Computed values

According to HSE06 hybrid DFT, Rb<sub>2</sub>KTlBr<sub>4</sub> in P2/m (remark: without LO-TO splitting) has a maximum zone-center phonon frequency (no LO-TO splitting) of 110 cm⁻¹.

At the DFT (PBEsol) level, InAl<sub>3</sub>PSb<sub>3</sub> in Pmm2 shows an atomic volume of 28 Å^3/atom.

According to DFT (PBEsol), Au<sub>3</sub>NbTe<sub>4</sub> in P-43m has a K<sub>0</sub> of 31 GPa.

According to DFT (PBEsol), 1T-HfSe<sub>2</sub> has a calculated band gap of 0.5 eV. When HfSe2 (P-3m1) is measured, the band gap is 1.1 eV.

At the DFT (PBEsol) level, MgZrRuAu in P4mm shows a direction-averaged ρλ of 12.57 10⁻¹⁶ Ω m², a resistivity–mean free path product in the basal plane of 16.11 10⁻¹⁶ Ω m², a ρ<sub>0</sub> × λ (∥ c) of 8.733 10⁻¹⁶ Ω m², a VRH Poisson's ratio of 0.337, a longitudinal sound velocity v<sub>l</sub> (polycrystalline) of 4.336 km s⁻¹ and an isotropic aggregate V<sub>S</sub> of 2.149 km s⁻¹.

At the r2SCAN meta-GGA level, ordered HgSe<sub>0.75</sub>Te<sub>0.25</sub> in Pmm2 (remark: without LO-TO splitting) shows a maximum zone-center phonon frequency (no LO-TO splitting) of 166 cm⁻¹.

According to DFT (PBEsol), ordered Hf<sub>0.5</sub>Zr<sub>0.5</sub>O<sub>2</sub> in Pc (remark: without LO-TO splitting) has a maximum zone-center phonon frequency (no LO-TO splitting) of 746 cm⁻¹.

At the revTPSS level, LiSrZnF<sub>6</sub> in P312 (remark: doubtful: a missing or small moment may come from starting with too little spin, or none) shows a density of states within about 0.2 eV of the Fermi energy of 1.028 states/eV per atom.

According to MACE-MPA-0 (machine-learned potential), Ba2SnGe in Amm2 (+1.5% biaxial strain in the (001) plane) has a strain energy of 3.404 meV/atom and an average in-plane stress (σ<sub>xx</sub> + σ<sub>yy</sub>)/2 (tensile > 0) of 0.977 GPa.

At the r2SCAN meta-GGA level, Mg<sub>2</sub>ZrGeN<sub>4</sub> in Pmn2<sub>1</sub> (remark: without LO-TO splitting) shows a maximum zone-center phonon frequency (no LO-TO splitting) of 757 cm⁻¹.

At the r2SCAN meta-GGA level, Sr<sub>2</sub>CuO<sub>2</sub>F in R-3m shows an atomic volume of 18 Å^3/atom.

According to MACE-MPA-0 (machine-learned potential), WRu<sub>4</sub>Al<sub>3</sub> in I4/mmm (remark: without LO-TO splitting) has a maximum zone-center phonon frequency (no LO-TO splitting) of 330 cm⁻¹.